1. ZB gallium arsenide: MS2 average volume per atom 23.0 Å^3/atom; vs measured: volume = 22.59 Å³/atom (diffraction)
2. shandite (Pb₂Ni₃S₂), -2% biaxial strain in the (0001) plane: AM05+U average volume per atom 15.8 Å^3/atom; vs measured: unstrained Pb2Ni3S2 (R-3m): volume = 17.51 Å³/atom (diffraction)
3. cubic perovskite NbSrO₃, -1.5% uniaxial strain along [110], other dimensions held: PET-OMAD-S (machine-learned potential) E(ε) − E(0) 2.566 meV/atom, uniaxial tensile stress (negative in compression) -4.293 GPa
4. NaCl-type rubidium bromide, -2% uniaxial strain along [001]: PBE+D3(BJ) direction-averaged hole mass mh (harmonic mean) 1.353 mₑ, E(ε) − E(0) 2.786 meV/atom, uniaxial tensile stress (negative in compression) -0.833 GPa
5. Ti₂ZrHfO₈ in Pm, monoclinic: PBE E_f -3.20 eV per atom
6. ZnMgO₂ in P6̄m2, hexagonal: PBEsol cell length a 3.475 Å, unit-cell parameter c 4.281 Å, density 4.513 g/cc, mean distance to the closest neighbouring atom 2.006 Å, shortest center-to-vertex distance in the O coordination polyhedron 2.006 Å, maximum distance from O to its first-shell neighbors 2.141 Å
7. ZrW2VSi4 in Pmm2, at 4 GPa: PBE electronic DOS in a window of about ±0.2 eV centered on the Fermi energy 0.521 states/eV per atom
8. 8H-zinc sulfide, -3% biaxial strain in the (0001) plane: PBE relative change in the (0001) interplanar spacing 1.867 %
9. Al₇InN₈ in Cm, monoclinic, on the lattice of GaAl7N8: PBEsol calculated Eg (direct) 3.401 eV
10. BiRuZr in P6̄2m, hexagonal, at 6 GPa: PBEsol average volume per atom 19.0 Å^3/atom
11. Ni₂GeSi in P2₁/m, monoclinic, -1% biaxial strain in the (001) plane: PBEsol cell length a 5.177 Å, unit-cell parameter b 3.337 Å, unit-cell parameter c 5.724 Å, density 7.325 g/cc, mean distance to the closest neighbouring atom 2.285 Å, shortest center-to-vertex distance in the Ge coordination polyhedron 2.321 Å
12. Ba3ZrTi2O9 in Amm2, +2% biaxial strain in the (001) plane: PBEsol CBM effective mass 0.75 mₑ
13. Mg₂SrN₂ in P4mm, tetragonal, -1.5% uniaxial strain along [100], other dimensions held: LDA calculated E_gap 1.21 eV
14. pyrochlore cadmium pyrotantalate: PBE average volume per atom 13.2 Å^3/atom; vs measured: volume = 12.71 Å³/atom (diffraction)
15. MnPTe3 in C2: r2SCAN0 calculated E_gap 0.00 eV
16. iron in I4/mmm, tetragonal: PET-OMat-S (machine-learned potential) (remark: doubtful) average volume per atom 10.3 Å^3/atom; vs measured: Fe (Im-3m): volume = 11.76 Å³/atom (298 K, diffraction)
17. VLiCs₂O₄ in Cmc2₁, orthorhombic: PBE0 calculated Eg (direct) 6.390 eV
18. Cd3Zn3S5Se in Cm, -0.5% biaxial strain in the (001) plane: PBEsol cell length a 19.59 Å, unit-cell parameter b 3.949 Å, unit-cell parameter c 6.942 Å, density 4.812 g/cc, mean distance to the closest neighbouring atom 2.376 Å, shortest center-to-vertex distance in the Se coordination polyhedron 2.440 Å
19. chromium nitride in I4/mmm, tetragonal, +1.2% shear strain between [100] and [001]: PBEsol calculated E_gap 0.00 eV
20. B1 aluminum nitride: SevenNet-l3i5 (machine-learned potential) polycrystalline longitudinal sound velocity 11.14 km s⁻¹, shear sound speed (polycrystalline) 6.587 km s⁻¹, Debye characteristic temperature from elastic data 1069 K; vs measured: AlN (P63mc): longitudinal speed of sound = 10.92 km/s (single crystal, average of measured single-crystal elastic constants), Debye temperature = 1150 K (298 K); AlN (wurtzite, P63mc): transverse speed of sound = 6333 m/s, or 6.333 km/s
21. Ga₂Fe₃Mo₃ in R3̄m, rhombohedral: PW91 electronic DOS in a window of about ±0.2 eV centered on the Fermi energy 0.710 states/eV per atom, spin polarization near the Fermi level 21.21 %, highest spin magnetic moment among all atomic sites 1.981 μB
22. GaInS₂ in P3̄m1, trigonal: PBE+D3(BJ) bulk modulus B0 32 GPa
23. BST50 in R3m, rhombohedral: PBEsol average volume per atom 12.3 Å^3/atom
24. Cd5ZnS3Se3 in P3m1: revPBE direction-averaged hole mass mh (harmonic mean) 0.336 mₑ